Sc3InN4 (space group R-3m) | PET-OMat-S (machine-learned potential) | elastic constant C44 98.61 GPa
orthorhombic BiSbO₄ (bismuth antimonate) (space group Cmmm, orthorhombic), ε_biax = +0.8% in the (001) plane | r²SCAN+SOC | computed smallest direct gap 2.207 eV
monoclinic CoPdSi₂ (space group P2₁, monoclinic), +1.2% strain applied along the [100] axis | PBEsol | density of states within about 0.2 eV of the Fermi level 0.423 states/eV per atom | energy relative to the unstrained cell 0.786 meV/atom | uniaxial stress, positive in tension 1.637 GPa
cubic LaB₆ (lanthanum hexaboride) (space group Pm-3m, cubic) | PET-OMAD-S (machine-learned potential) | volume 10.3 Å³/atom [lab value: volume = 10.26 Å³/atom (diffraction)]
rhombohedral GaP (gallium phosphide) (space group R-3m, rhombohedral) | RPBE+D3 | volume 21.1 Å³/atom [lab value: GaP (F-43m): volume = 20.24 Å³/atom (diffraction)]
HfZrSi2O8 (space group P-4m2) | MACE-MPA-0 (machine-learned potential) | formation energy -2.75 eV/atom
dolomite-type CaB₂SnO₆ | optB88-vdW | computed smallest direct gap 3.884 eV
C11b niobium disilicide | PBEsol | lowest optical phonon at the zone centre (negative if imaginary) 269.0 cm⁻¹